First-principles data

r²SCAN predicts that Cd3 Pb3 S2 Se4 (P-3m1) has a formation energy of -0.7 eV per atom. HSEsol predicts that NaScSe2 (P3m1) has a volume of 25 Å³ per atom. HSE06 predicts that Ge1 O4 Si1 (Cmmm) (on the lattice of SnSiO4) has a calculated band gap of 3.0 eV. r²SCAN predicts that Co1 Sb1 U1 (F-43m) (remark: doubtful) has a density of states within about 0.2 eV of the Fermi level of 2.158 states/eV per atom, a mean Fermi velocity of 0.576 10⁵ m/s, a spin polarisation near the Fermi level of 99.14 % and a largest spin moment on one atom of 2.342 μB. In the lab, Li2S (Fm-3m) shows a volume of 15.62 Å³/atom (diffraction). PET-OMat-S (machine-learned potential) predicts that lithium sulphide (P63/mmc) has a volume of 16 Å³ per atom. Experimentally, InAs0.50Sb0.50 (alloy, zinc blende, F-43m) has a band gap of 0.11 eV (film, 5 K, magneto-infrared transmission). r²SCAN gives In2SbAs (P-6m2) a calculated band gap of 0.0 eV. OFR2 gives B4 Fe1 Ni7 (Cmm2) (+4.5% shear strain between [001] and [010]) a density of states within about 0.4 eV of the Fermi level of 0.680 states/eV per atom, a spin polarisation near the Fermi level of -12.83 % and a largest spin moment on one atom of 1.939 μB. MACE-MPA-0 (machine-learned potential) gives Zr3Ru2Cu (P4/mmm) a formation energy of -0.4 eV per atom.